DFT results

Formula, Space group, Case, experimental value, Method, Remark, Result
WNbSe4, No. 187, -, -, optB88-vdW, -, density of states within about 0.2 eV of the Fermi level 0.465 states/eV per atom
SrCr2As2O8, No. 1, -, -, PBE+U, -, volume 16 Å³/atom
SnBi2Sb2Te7, No. 156, -, -, rev-vdW-DF2, -, volume 33 Å³/atom
CaGe2, P63mc, -, -, r²SCAN, -, density of states within about 0.2 eV of the Fermi level 0.086 states/eV per atom
La2YAlO6, R-3, -, -, SevenNet-l3i5 (machine-learned potential), -, bulk modulus 142 GPa
ZrSi3C2Ge2, Amm2, -, -, PBE, -, density of states within about 0.2 eV of the Fermi level 0.244 states/eV per atom
RhO2, -, "2D sheet, under an in-plane biaxial strain of +1%", -, PET-OMat-S (machine-learned potential), -, lowest optical phonon at the zone centre (negative if imaginary) 450.4 cm⁻¹
TiReSe4, No. 187, -, -, LDA, -, density of states within about 0.2 eV of the Fermi level 0.713 states/eV per atom
WS2, -, 2D sheet, -, r²SCAN, -, electron affinity 4.0 eV
ScGaInAlO6, No. 8, -, -, PBE, -, mean electron mass 0.34 m_e
HfSSe, No. 160, +1.2% uniaxial strain parallel to [1-100], -, r²SCAN+D3(BJ), -, volume 24 Å³/atom
CuZn3O4, No. 8, -, -, MACE-MPA-0 (machine-learned potential), without LO-TO splitting, top optical phonon 496 cm-1
InGa5PAs5, No. 156, -, -, PBEsol, -, volume 23 Å³/atom
trigonal Te, No. 152, -, volume = 33.94 Å³/atom (diffraction), PBE, -, volume 35 Å³/atom
RbSe4I, No. 216, -, -, RPBE, -, calculated band gap 0.0 eV
Ge5C, No. 10, -, -, SevenNet-l3i5 (machine-learned potential), -, energy of formation 0.3 eV/atom
CePb2TaO6, R3, -, -, HSEsol, -, calculated band gap 1.8 eV
BiMn2ScO6, No. 146, -, -, PBE, -, net moment 0.8 μB/atom
Dy2CoGeSi3, No. 63, -, -, PBE, 4f levels left out, "calculated gap between filled and empty bands at the mesh's k-points, which can be wider than the band gap (0 if under 0.1 eV) 0.00 eV"
Hg4ZnSe5, R3m, -2% uniaxial strain along [0001], -, PBEsol, -, lattice constant a 4.297 Å; lattice constant c 51.49 Å; density 7.637 g/cm³; mean distance to the nearest neighbour 2.584 Å; shortest distance from Zn to its first shell of neighbours 2.429 Å; longest distance from Zn to its first shell of neighbours 2.552 Å
BaSr2Zr3O9, No. 164, -, -, r²SCAN, -, energy of formation -3.6 eV/atom
tetragonal TlSe, I4/mcm, -, "bulk modulus = 26.8 GPa (TlSe type (TlSe I), polycrystal, 298 K, high-pressure X-ray diffraction)", LDA, -, bulk modulus 35 GPa
ordered Mg0.5Zn0.5O, No. 156, -, -, PBE, -, shear modulus (Hill average) 42.34 GPa; Young's modulus (Hill average) 113.7 GPa
ZrSnSe4, -, "sheet, -1.2% biaxial strain in its plane", -, RPBE, -, calculated band gap 0.0 eV